InGaS3 (space group Cm) by DFT (PBE) -> volume 22.1 Å³ per atom
Ti3NbAl2C2 (space group P3m1, trigonal) by PET-OMat-S (machine-learned potential) -> volume 14.2 Å³ per atom
rhombohedral CrBr3 by DFT (PBEsol) -> largest spin moment on one atom 2.768 μB [lab value: ordered moment = 2.74 μB (for Cr, extrapolated to 0 K, by neutron diffraction, on a powder)]
dhcp Co (10-10) surface (space group P63/mmc, hexagonal), 4.3 Å slab by DFT (PBE) -> mean distance to the nearest neighbour 2.404 Å, distance between the film's outermost nuclei 3.208 Å, shortest distance between two atoms 2.380 Å
AlTaO4 (001) surface (space group C2/m, monoclinic), 12.3 Å slab by DFT (PBE) -> ionization potential 6.83 eV
beta-HgS (110) surface (space group F-43m, cubic), 10.4 Å slab by Stillinger-Weber (force field) -> surface energy 0.66 J/m²
In4CN3 (space group Pm-3m) by DFT (PBEsol) -> lattice constant a 4.678 Å
Heusler TiCo2Sn (space group Fm-3m) by DFT (PBE) -> net magnetic moment 0.48 μB per atom [lab value: saturation moment per atom = 0.4925 μB (L2_1 Heusler, 5 K, SQUID magnetometry)]
MnP-type PtGe (100) surface (space group Pnma, orthorhombic), 8.7 Å slab by DFT (PBE) -> surface energy 1.27 J/m²
MgGeO2 (001) surface (space group Pnma, orthorhombic), 15.1 Å slab by r2SCAN meta-GGA -> electron affinity 3.62 eV
Li2GeO3 (space group Cmc21), (110) surface, 4.8 Å film by DFT (PBE) -> ionization potential 5.91 eV
CdZnSe2 (010) surface (space group Pmc21, orthorhombic), 7.2 Å slab by r2SCAN meta-GGA -> ionization potential 5.89 eV
AlCu (space group Pmmn), (001) surface, 20.7 Å film by r2SCAN meta-GGA -> density of states within about 0.2 eV of the Fermi level 0.293 states/eV per atom
Sn2Ge7Si3 (space group P3m1) by SevenNet-l3i5 (machine-learned potential) -> elastic constant C44 23.85 GPa, Poisson's ratio (Hill average) 0.302, Vickers hardness (empirical estimate) 3.954 GPa
Na2ClF (space group P4/mmm) by SevenNet-0 (machine-learned potential) -> volume 18.7 Å³ per atom
LaBiAl2O6 (space group R3, rhombohedral) by MACE-MPA-0 (machine-learned potential) -> formation energy -2.84 eV per atom
Ni2MgSn (space group Fm-3m) by r2SCAN meta-GGA -> volume 14.3 Å³ per atom [lab value: volume = 14.17 Å³/atom (diffraction)]
PtCu, (11-20) slab, ≈10-Å-thick layer, film plane {110} in the underlying cubic frame, outermost Cu exchanged for Ni by AM05 -> work function 4.73 eV
NaLiTaNbO6 (space group R3, rhombohedral), neutral missing niobium atom (VNb), 40-atom simulation cell, with respect to the elemental phases by DFT (PBE) -> formation energy 16.98 eV
Sb2Te3 (space group R-3m, rhombohedral), ultrathin sheet, 1 layer thick by HSE06 hybrid DFT -> ionization potential 5.12 eV
Ag, (0001) film, about 12 Å thick by DFT (PBE) -> work function 4.45 eV
PbI2 (space group P63mc, hexagonal), ultrathin sheet, 3L by PBEsol+D3(BJ) -> theoretical band gap 2.23 eV [lab value: bulk PbI2 (4-layer polytype, P63mc): band gap = 2.56 eV (4.2 K)]
Sc2InGaO6 (space group P-3m1, trigonal) by rSCAN -> theoretical smallest direct gap 2.679 eV
Hf3CN2 (space group P2/m, monoclinic), oxygen on the nitrogen site (ON) (site 2 of 3), 1 out of 8 by r2SCAN meta-GGA -> lattice constant a 5.578 Å, lattice constant b 3.226 Å, lattice constant c 7.877 Å, mean distance from the doped site to its 6 nearest neighbours 2.337 Å, change in volume per atom 0.076 %
TaSiC2 (space group P63mc, hexagonal), neutral tantalum on the silicon site (TaSi), 32-atom simulation cell by DFT (PBE) -> density of states within about 0.4 eV of the Fermi level 0.336 states/eV per atom
AgNiIn (100) surface (space group I4mm, tetragonal), 4.7 Å slab by RPBE -> work function 4.09 eV
YScPt2Bi2 (space group P-4m2, tetragonal), antimony on the bismuth site (SbBi) (site 2 of 2), 1 out of 8 by rVV10 (remark: doubtful: it includes the strain energy of another functional's geometry) -> substitution energy -0.59 eV
Cd2SeSO8 (space group Pm, monoclinic) by DFT (PBE) -> energy of mixing from CdSO4 and CdSeO4 in the Pmn21 structure 2.152 meV/atom
HfWO5 (space group Pm), neutral O vacancy (site 3 of 5), 28-atom cell by DFT (PBE) -> density of states within about 0.4 eV of the Fermi level 0.175 states/eV per atom
NaMoO2 (11-20) surface (space group R-3m, rhombohedral), 4.2 Å slab by DFT (PBEsol) -> density of states within about 0.2 eV of the Fermi level 0.611 states/eV per atom
Cd2PI (space group R3m), (11-20) surface, 6.5 Å film by DFT (PBEsol) -> electron affinity 3.83 eV
Ni2SSe (space group P-6m2, hexagonal) by DFT (PBE) -> lattice constant a 3.570 Å, lattice constant c 5.241 Å, density 6.559 g/cm³, mean distance to the nearest neighbour 2.428 Å, shortest distance between two atoms 2.414 Å